DFT results

compound; space group; system; functional; remark; result; experiment
Pca2_1 ZrO2:(La,Ce) with 6.25% La and 3.12% Ce on the cation sublattice and 1.56% charge-compensating V_O on the O sublattice; -; stress-free, one quasi-random Zr29La2CeO63 cell; r²SCAN+rVV10; not checked against measurements; "a-axis length 5.302 angstrom; lattice parameter b 5.099 angstrom; unit-cell parameter c 5.149 angstrom"; -
C49 zirconium disilicide; -; -; RPBE; -; "unit cell dimension a 3.7237 angstrom; b 14.9014 angstrom; c-axis length 3.696 angstrom"; a = 3.697, b = 14.74, c = 3.666 Å (powder, Debye-Scherrer X-ray diffraction, on the paper's own axes)
gas-phase reaction Al(CH3CH(CH3)O)(CH3)2 + Si(NH2)(OSiH3)3 → Al(NHSi(OSiH3)3)(CH3CH(CH3)O)(CH3) + CH4; -; "second reactant: a molecular model of an amino group on oxide; surface modeled: silicon oxynitride"; ωB97M-V//ωB97X-D3(BJ); not checked against measurements; singlet TS enthalpy relative to isolated reactants (T = 298 K) -6.2 kJ mol⁻¹; -
TaCl5 on Ir(111) precovered with 0.25 ML O in fcc sites, (2×2) cell; -; coverage 0.98 per nm², intact; r²SCAN+rVV10; "at best metastable, as a reacted form is lower in r2SCAN+rVV10; a bond of the surface opens"; "shortest bond from adsorbate Cl to surface Ir 2.38 angstrom; shortest bond from adsorbate Ta to surface O 1.81 angstrom; largest change in tantalum-chlorine bond length on adsorption 0.390 angstrom"; -
InGaZnO4 (R3m) with Sb on 11.1% of the Zn sites (1.4×10²¹ cm⁻³); -; crystal with Ga and Zn in separate layers, periodic array of neutral dopants, at the undoped r2SCAN lattice, no spin-orbit coupling; r2SCAN; the same calculation in HSE06 missed its lab check; "rigid-band blue shift of the absorption edge of the undoped host at the same electron density 1.350 eV; optical effective mass m*_opt from rigidly filling the undoped host's conduction band with as many electrons 0.467 m_0; unscreened plasma energy E_p for an equal density of conduction electrons in the frozen band structure of the undoped crystal 2.01 eV"; -
CsCl-type nickel monoaluminide; -; point defect Rh_{Ni}; PBEsol; not checked against measurements; "formation energy relative to the unstrained crystal at -1.5% hydrostatic volume strain 60 meV; formation energy relative to the unstrained crystal at +1.5% hydrostatic volume strain -55 meV; change in defect formation energy at -2% biaxial strain in the (001) plane 68 meV; change in defect formation energy at +2% biaxial strain in the (001) plane -39 meV; formation energy change ΔE_form (uniaxial stress ∥ [100], -1% strain) 10 meV; formation energy change ΔE_form (uniaxial stress ∥ [100], +1% strain) -6 meV"; -
CH3CH2OH/Mo(110) adsorption system; -; -; detailed balance with unit sticking on optB88-vdW//rev-vdW-DF2; the same calculation in rev-vdW-DF2 missed its lab check on binding energies; "desorption rate constant at 200 °C, log10(k/s⁻¹) 7.1; desorption rate constant at 300 °C, log10(k/s⁻¹) 8.7; desorption rate constant at 400 °C, log10(k/s⁻¹) 9.8"; -
clean Cu(111); -; ordered monolayer of the alcohol C4H10O (R-OH → RO* + ½ H2, R = butyl), 3.64 molecules per nm², 1 per cell; rev-vdW-DF2; -; "number of gauche defects in the tails 0 per cell; average number of bonds between adsorbate and surface, N_b 3 per molecule; average O–Cu bond length (molecule–surface) 2.04 angstrom"; -
an extra Zn atom in amorphous Al2O3; -; Fermi level at mid-gap; r2SCAN; "not checked against measurements; a learned potential made the glass"; minimum-energy charge state q 2 e; -
the reaction Co(Me-amd)2(g) + 2/3 Si3H8(g) → CoSi2(s) + 2 CH3NC(CH3)NCH2(g) + 11/3 H2(g); -; Me-amd: N,N'-dimethylacetamidinate; RPBE//rev-vdW-DF2; this method missed its lab check, putting depositions too far uphill; "electronic energy change of the reaction, ΔE -0.07 eV; reaction free energy ΔG(T = 200 °C, p_i = 1 bar for each gas) -2.58 eV; reaction free energy ΔG(T = 300 °C, p_i = 1 bar for each gas) -3.01 eV; reaction free energy ΔG(T = 400 °C, p_i = 1 bar for each gas) -3.45 eV"; -
a free-standing (0001) film of 12 cation layers cut from layered hexagonal (P63/mmc) AlN; -; indexed on a 3.3 × 3.3 × 4.1 Å cell, bare; r²SCAN+rVV10; not checked against measurements; "mean surface M–(μ_4-N) bond distance 1.95 angstrom; mean Bader charge of 4-coordinate nitrogen at the surface -2.40 e"; -
clean Co(0001); -; "reaction [C4H9S]* + Ru(EtCp)2 → EtCp* + [C4H9S]Ru(EtCp) (Ru(EtCp)2 = bis(ethylcyclopentadienyl)ruthenium) at a full inhibitor layer of butanethiol (bound by BuSH → C4H9S* + ½ H2; 6.1 per nm²), 1.47 nm² cell, gas at 10 Pa"; transition-state theory on rev-vdW-DF2//r²SCAN+rVV10; "not checked against measurements; a structure isn't fully relaxed; a surface atom is drawn up, over an unknown barrier; an inhibitor lifts off the surface, over an unknown barrier; from a constrained structure, not a true saddle; with estimated vibrations"; lg(k/s⁻¹) for the reaction starting from the adsorbed state, 250 °C -53.8; -
a-Si:H (10% H, H12Si108 cell); -; one Ne atom, at one cell's bottleneck, in a ring of 11 Si atoms, centred 1.47 Å from the nearest atom of the undisturbed glass, closest contact Ne to H 2.11 Å, at the transition state; r²SCAN+rVV10; "a learned potential made the glass; the top is approximate, as no saddle converged"; "highest harmonic frequency of the guest (host atoms fixed) 340 cm⁻¹; 2nd highest harmonic frequency of the guest (host atoms fixed) 150 cm⁻¹"; -
Σ97 (978)[11-2] symmetric tilt grain boundary in bcc Ta; -; -; r2SCAN; may depend on the cell's size; largest interstitial site radius, taken to the nearest atomic centre rather than the atom's surface 2.14 angstrom; -
chlorine substituting for oxygen in amorphous indium zinc oxide with In:Zn = 1:1; -; at an O site originally bonded to Zn at 1.96 Å, In at 2.09 Å, In at 2.14 Å, Zn at 2.22 Å; HSE06; "a learned potential made the glass; not checked against measurements; one site in one model"; "O-vacancy filling reaction energy vs. ½Cl2 (q_empty = 0, q_filled = +1, E_F at CBM, favorable below zero) -2.32 eV; O-vacancy filling reaction energy vs. ½Cl2 (q_empty = +2, q_filled = +1, E_F at CBM, favorable below zero) -1.55 eV"; -
[Ga(H2O)6]³⁺(aq) + C4H4O5²⁻(aq) ⇌ [Ga(C4H4O5)(H2O)3]⁺(aq) + 3 H2O; -; ligand, in any protonation state: L-malate; ωB97M-V/C-PCM//B3LYP-D4 with no outer waters; the same calculation in ωB97M-V/SMD missed its lab check; log stability constant (log₁₀ K) at 25 °C 36.9; -
low-density amorphous InGaZnO4 (4.75 g/cm³); -; "O atom (bonded to 1 In, 1 Ga and 1 Zn; 3.40 Å from the defect) at an O vacancy (charge +2; the missing O was bonded to 1 In and 2 Ga; nearest metals In at 2.5 Å, Ga at 2.6 Å, Ga at 2.8 Å, Zn at 3.3 Å and Zn at 3.3 Å)"; r2SCAN; "not checked against measurements; a learned potential made the glass; without the cell's charged background, about 0.2 eV higher per unit of positive charge; with the core hole its sign may differ"; "O 1s BE shift (initial state only) vs. mean O BE of the defect-free film 0.41 eV; initial-state O 1s core-level binding energy shift relative to the same atom in the defect-free structure 0.41 eV"; -
single Mn atom on freestanding 1T-TiS2 monolayer with one S vacancy in the top S layer; -; -; HSE06+rVV10 on r²SCAN+rVV10 geometries; not checked against measurements; "E_b(top→bottom) through the sheet, referenced to the landing site 2.01 eV; penetration barrier from below, relative to the landing site 2.00 eV"; -
β-gallia; -; (C_{O}–Be_{Ga}) defect complex, charge +3, at a 6-fold site of Ga and a 4-fold site of O, C1 but nearly Cs symmetry, local vibrational mode: the 3rd highest of 3, mainly a stretch of O-Be; RPBE at r²SCAN's lattice; its lab check passed, but had no case like this; harmonic wavenumber 904 cm⁻¹; -
(2×1)-reconstructed Si(100) carrying one Cl on every dimer atom; -; "etch step (*Si)SiCl3 + HCl(g) → *SiH + SiCl4(g) (HCl breaking the last Si-Si back bond; once the site has reacted with 2 Cl2; Ge in place of one of the site's Si neighbours), 1.18 nm² cell"; HSE06-D3(BJ)//r²SCAN+rVV10 with a ωB97M-V cluster correction; "r2SCAN+rVV10 missed its lab check on barriers; a barrierless path may exist; a higher saddle may lie on the way; a lower path may exist; includes the strain of a crowded layer; other bonds change too; the saddle covers only a later part of the step; the saddle covers only part of the step"; energy barrier of the back reaction from the adsorbed products 3.46 eV; -
amorphous SiO2 with 4.1 OH per 100 Å² of surface; -; reaction O-H* + Ru(PhEt)(Et-chd) → O-Ru(Et-chd)(PhEt·H)* (Ru(PhEt)(Et-chd) = (1-ethyl-1,4-cyclohexadiene)(ethylbenzene)ruthenium), 1.45 nm² cell; ωB97M-V//r²SCAN+rVV10; "r2SCAN+rVV10 missed its lab check on barriers; a lower path may exist; an approximate top, which may be no true saddle; one patch of a glass that a learned potential made; the adsorbed and transition states count from slightly different forms of the surface; the slab has a lower form"; activation energy E_a referenced to the adsorbed state 1.42 eV; -
a single Cu adatom on Ru(0001) with Cr in a quarter of its top layer; -; -; PBEsol; "the same calculation in r2SCAN+rVV10 missed its lab check on metal adatoms; the added element's arrangement is assumed"; energy change on adsorbing an isolated atom on the surface (negative if bound) -3.679 eV; -
monoclinic HfO2; P21/c; La on Hf's site next to a vacancy of O, charge -2, spin 1/2, on the O site with 3 Hf at a mean 2.08 Å, about C1 symmetry, nucleus: Hf with 7 O at 2.10 to 2.24 Å, 3.27 Å from the atom with the most spin; PBEsol on HSE06 geometries; -; net unpaired spin inside the atomic Voronoi polyhedron 0.104 electrons; -
In2LiRu; Fm-3m; r2SCAN structure; r²SCAN+SOC + Boltzmann transport with a constant relaxation time; "the same calculation in r2SCAN missed its lab check on Hall coefficients for a constant mean free path; the mean Hall coefficient's sign depends on the scattering that is assumed"; ordinary low-field Hall coefficient R_H at 295 K (negative for electrons) 0.760 ×10⁻¹⁰ m³/C; -
vapor-phase elimination of atomic Cl from IrF2Cl2 to give IrF2Cl; -; -; PBE0-D3(BJ)//ωB97X-D3(BJ); not checked against measurements; BDE(0 K) 2.67 eV; -
clean RuAl(110); -; "Si atom (in C2H6Si; bonded to 2 C, and to 2 Ru of the surface) of reacted SiHMe3 (split into C2H6Si (on Ru), H (on Ru) and CH3 (on Ru)), coverage 1.00 per nm²"; PBEsol ΔSCF on r²SCAN+rVV10 geometries; "not checked against measurements; other products may be lower"; core-level Si 2p3/2 binding-energy shift (relative to Si bonded to H and 3 C in gaseous SiHMe3, after adding the adsorbate-free surface's work function) -1.74 eV; -
tetragonal ZrO2:Y,V (P42/nmc, 3.12% Y and 3.12% V relative to all cations); -; stress-free, one quasi-random Zr30YVO64 cell; r2SCAN; not checked against measurements; average ion-clamped dielectric constant ε_∞ 5.09; -
Ruddlesden-Popper Sr3Ti2O7; -; (001) film clamped to the lattice of SrVO3, space group Ccce, the ideal Ruddlesden-Popper cell's axes a ≤ b; LDA; not checked against measurements; "unit-cell dimension a 3.776 angstrom; b 3.776 angstrom; c-axis length 20.375 angstrom; formula-unit volume 145.27 Å^3; mean metal–anion–metal bridging angle between octahedra 171.1 deg"; -
initially clean α-Al2O3(0001) surface after adsorption of 0.7 HBr molecules per nm²; -; 1.37 nm² cell; r²SCAN+rVV10; -; "mean QTAIM (Bader) atomic charge of added Br bonded to 1 Al -0.83 e; mean Br-Al bond length for added Br bonded to 1 Al 2.282 angstrom"; -
the reaction cyclo[C(CCH2)CCHCHCH]* → cyclo[CCCHCHCH]* + CH2C* on Ru/Si-terminated CsCl-type RuSi(110); -; -; harmonic transition-state theory on r²SCAN+rVV10//rev-vdW-DF2; the same calculation in rev-vdW-DF2 missed its lab check on barriers; "log10 of the forward rate constant in s⁻¹ at 200 °C -5.2; log10 of the forward rate constant in s⁻¹ at 300 °C -1.9; log10 of the forward rate constant in s⁻¹ at 400 °C 0.4; log10(k_rev/s⁻¹) at 300 °C, per site at unit coverages 6.0"; -
(0001)-oriented GaN with an otherwise H-terminated surface and one Si in place of the nearest top atom of the same kind that is not bound to the reacting site; -; reaction NH2* + H* → NH3(g) (recombinative desorption) at two neighbouring top atoms (Ga-NH2 and Ga-H), H on three top atoms in four, 1.05 nm² cell; r²SCAN+rVV10; the surface rearranged as it relaxed; "d(N–H) at the TS (bond formed) 1.42 angstrom; R(Ga-H) in the transition-state geometry, bond broken 1.81 angstrom; R(Ga-N) in the transition-state geometry, bond broken 1.93 angstrom; lower bound on the imaginary frequency of the transition state 1203 cm⁻¹"; -
SiBrCH3* → CH3* + SiBr* on Si-terminated tetragonal MoSi2(112); -; -; harmonic transition-state theory on rev-vdW-DF2; "this method missed its lab check on barriers; the surface itself rearranges"; "log10 of the forward rate constant in s⁻¹ at 200 °C 0.4; log10 of the forward rate constant in s⁻¹ at 300 °C 2.5; log10 of the forward rate constant in s⁻¹ at 400 °C 4.0; log10(k_rev/s⁻¹) at 300 °C, per site at unit coverages 1.0"; -